Calculated properties

* strontium iridium oxide (SrIr2O6) (P-31m), +5.4% [11-20]/[1-100] shear strain: BLYP magnetic moment 0.1 Bohr magnetons per atom
* lithium uranium oxide (Li3UO4) (I4/mmm), [100] axis strained uniaxially by +3%: PBEsol+SOC magnetic moment 0.1 Bohr magnetons per atom
* Mn2Fe3 (Fmmm), at 12 GPa: HSE12s (remark: doubtful: it relaxed to a cell whose proportions differ from the given one's by over 8%) magnetic moment 3.6 Bohr magnetons per atom
* Mn-Co-Ga compound Mn2CoGa (F-43m), (111) plane strained biaxially by +2.4%, remaining dimensions unchanged: DFT-r2SCAN magnetic moment 2.0 Bohr magnetons per atom [expt.: unstrained Mn2CoGa (F-43m): saturation moment per atom 0.505 μB (polycrystal, SQUID magnetometry at 5 K in 5 T)]